PET-OMAD-S (machine-learned potential) predicts that Na3Ir3Se5S [Cm] has a bulk elastic modulus of 60 GPa.

PBEsol predicts that ZnRh$_{2}$NiC [P4/mmm] has a bulk elastic modulus of 240 GPa.

SOGGA predicts that ordered Nb$_{0.75}$Ta$_{0.25}$ [Fm$\bar{3}$m] has a bulk elastic modulus of 192 GPa.

PBEsol gives SrCa$_{3}$Pt$_{6}$Zn$_{2}$ [R3m] a bulk elastic modulus of 123 GPa.

PBEsol gives Cs$_{2}$CdBr [Cmcm] a bulk elastic modulus of 8 GPa.

r2SCAN predicts that NiTe2 [Pa-3] has a bulk elastic modulus of 82 GPa. Experimentally, NiTe2 (P-3m1) has a bulk modulus of 53.3 GPa (synchrotron powder XRD at room temperature).

r2SCAN gives Ta$_{3}$Ru [Fm$\bar{3}$m] a bulk elastic modulus of 239 GPa.

PBEsol gives Pb2MgSnS4 [P2/m] a bulk elastic modulus of 63 GPa.

PBEsol gives ScInS$_{2}$ [R3m] a bulk elastic modulus of 52 GPa.

SevenNet-l3i5 (machine-learned potential) gives CaRuRhP$_{2}$ [I$\bar{4}$m2] a bulk elastic modulus of 107 GPa.

PET-OMat-S+D3(BJ) (machine-learned potential) predicts that GaPSiS [P3m1] has a bulk elastic modulus of 41 GPa.

MACE-MPA-0 (machine-learned potential) predicts that Cd$_{3}$InGa$_{2}$Sb$_{3}$S$_{3}$ [Cm] has a bulk elastic modulus of 45 GPa.